DFT results

Compound & Space group & Case & Method & Remark & Result & observed \\
\hline
Co2Ni2Si7Ge & Fmm2, orthorhombic & Cu_Si (site 1 of 5), 1/14 substitution & GGA-PBEsol & - & density of states N(E) averaged over approximately EF ± 0.4 eV 0.317 states/eV per atom & - \\
MgTiO3 (magnesium titanate) & - & (0001)-oriented slab, around 9 Å in thickness & GGA-PBE & - & IP 5.89 eV & - \\
Cu2ZnSnSSe3 & Cm, monoclinic & Br_Se (site 1 of 2), 1/12 substitution & GGA-PBEsol & - & cell parameter a 7.987 Å; b-axis length 7.957 Å; cell parameter along the c axis 6.847 Å; average distance from the dopant site to its 4 nearest neighbors 2.692 Å; relative change in volume per atom 1.514 % & - \\
B1 yttrium arsenide & - & (001) surface, thickness t = 23.0 Å & r²SCAN & - & surface energy per unit area 0.74 J m⁻² & - \\
Mg5S4Se & R3m, rhombohedral & (11-20) surface, thickness t = 8.1 Å & PET-OMAD-S+D3(BJ) (machine-learned potential) & - & surface energy per unit area 0.79 J m⁻² & - \\
TiAl & P-3m1 & V substituting for Ti, 1 in 18 & GGA-PBE & - & cell parameter a 2.946 Å; cell parameter along the c axis 8.923 Å; average distance from the dopant site to its 12 nearest neighbors 2.853 Å; relative change in volume per atom -0.740 % & - \\
Ga3PAs2 & Imm2 & (010) surface, 12.0 Å film & GGA-PBE & - & CBM depth below vacuum 3.94 eV & - \\
Ga3AlAs4 & P3m1, trigonal & (11-20) surface, thickness t = 8.0 Å & GGA-PBEsol & - & CBM depth below vacuum 3.92 eV & - \\
TaVN & P4/nmm, tetragonal & - & PET-OMat-S (machine-learned potential) & - & stiffness matrix element C44 99.05 GPa; νH 0.291; longitudinal sound velocity vl (polycrystalline) 6.188 km/s; polycrystalline transverse sound velocity 3.358 km/s; Debye temperature (elastic) 490.5 K & - \\
AgGaSSe & Cc, monoclinic & (010) surface, thickness t = 4.1 Å & PET-MAD-S 1.6 (machine-learned potential) & - & surface energy per unit area 0.34 J m⁻² & - \\
In2GaP3 & I-4m2 & (100) surface, 4.0 Å film & DFT-LDA & doubtful: it includes the strain energy of another functional's geometry & surface energy per unit area 0.69 J m⁻² & - \\
NbWS2Te2 & P-6m2, hexagonal & Te_i^{0}, simulation box of 24 atoms & rev-vdW-DF2 & - & max. displacement of host atoms 1.180 Å & - \\
1T-hafnium disulfide & - & - & rVV10 & - & calculated E_gap 1.00 eV & band gap 2.0 eV (1T layered) \\
GaSb (gallium antimonide) & P4/mmm, tetragonal & (110) surface, thickness t = 11.6 Å & GGA-PBE & - & density of states N(E) averaged over approximately EF ± 0.2 eV 0.456 states/eV per atom & - \\
CdInAlO4 & R3m, rhombohedral & (11-20) surface, thickness t = 5.0 Å & GGA-PBE & - & CBM depth below vacuum 4.47 eV & - \\
Hf2MoWO10 & Cm & - & vdW-DF-cx & - & calculated E_gap 0.68 eV & - \\
B2CTe & R3m, rhombohedral & two-dimensional structure, thickness 1 layer & rVV10 & - & mean nearest-neighbour distance 1.812 Å; thickness between the outermost atoms 3.020 Å; cell parameter a 3.139 Å & - \\
FeNiZnSn & P4mm, tetragonal & - & MACE-MPA-0 (machine-learned potential) & doubtful: it relaxed to a cell whose proportions differ from the given one's by over 8%; without LO-TO splitting & highest optical phonon frequency at Γ 177 cm-1 & - \\
CsCl-type rubidium iodide & - & (110) surface, thickness t = 18.5 Å & PBEsol+D3 & - & surface energy per unit area 0.28 J m⁻² & - \\
NiCuAl & I4mm, tetragonal & - & r²SCAN & doubtful: it includes the strain energy of another functional's geometry & formation energy from the elements -0.35 eV/atom & - \\
In3Al3N4P2 & P3m1, trigonal & Ge_Al (next to 3 N), 16.7% Ge substitution & r²SCAN & - & density of states N(E) averaged over approximately EF ± 0.4 eV 0.098 states/eV per atom & - \\
Mg3Se2S & Cmc21, orthorhombic & - & GGA-PBEsol & - & effective mass of electrons 0.21 m₀ & - \\
NaBaP & P-62m, hexagonal & (10-10) surface, thickness t = 20.4 Å & HSE06@PBE & - & IP 2.76 eV & - \\
wurtzite cadmium selenide & - & Cl_Se, 1/18 substitution & GGA-PBEsol & - & cell parameter a 4.321 Å; cell parameter along the c axis 7.070 Å; average distance from the dopant site to its 4 nearest neighbors 2.805 Å; relative change in volume per atom 1.163 % & - \\